tetragonal LiCu2P2(100) (I4/mmm, No. 139), 3.9 Å film by DFT (PBE) -> work function φ 4.35 eV
ilmenite-type sodium bismuthate, substitutional mercury on the sodium site (Hg_Na), 1 in 6 by DFT (PBE) -> substitutional energy 2.64 eV
ZrO2 (P42/nmc), (100) surface, 3.6 Å film by WC -> conduction band minimum below the vacuum level 2.67 eV [measured: ZrO2 (phase not stated): electron affinity 2.07 eV]
orthorhombic platinum silicide(010) (Pnma, No. 62), 5.5 Å film by r2SCAN+rVV10 -> electronic density of states near the Fermi level (within about 0.2 eV) 0.368 states/eV per atom
monoclinic Hg2ZnTe3 (C2, No. 5), substitutional gold on the mercury site (Au_Hg), 1 in 8 by r2SCAN meta-GGA -> calculated largest gap near E_F 0.580 eV, calculated energy separation between the highest filled and lowest empty states 0.000 eV
rhombohedral SnCSi6 (R3m, No. 160) by vdW-DF-cx -> electronic density of states near the Fermi level (within about 0.4 eV) 0.136 states/eV per atom
CsRbZrF6 (P3m1) by PET-MAD-S 1.6 (machine-learned potential) -> enthalpy of formation -3.71 eV atom⁻¹
H2Al2SO3, 2D sheet by DFT (PBEsol) -> z_max − z_min of the atomic positions 5.649 Å, unit cell dimension a 3.067 Å, unit-cell edge length b 3.631 Å, average O nearest-neighbor distance 1.559 Å, average S nearest-neighbor distance 1.365 Å
Hf5CN4 (I4/m), (001) surface, 9.1 Å film by DFT (PBE) -> electronic density of states near the Fermi level (within about 0.2 eV) 0.284 states/eV per atom
WMoC (P21212) by PET-OMat-S (machine-learned potential) -> lowest zone-center optical phonon frequency (negative if imaginary) 112.5 cm-1
rhombohedral AlTaCSi(11-20) (R3m, No. 160), 9.2 Å film by r2SCAN meta-GGA (remark: doubtful: it includes the strain energy of another functional's geometry) -> surface energy γ 1.90 J m⁻²
cubic Ga4As3P (P-43m, No. 215) by DFT-LDA -> calculated largest gap near E_F 0.320 eV, calculated energy separation between the highest filled and lowest empty states 0.320 eV [measured: Ga4As3P (alloy, F-43m): band gap 1.72 eV (film, photoluminescence)]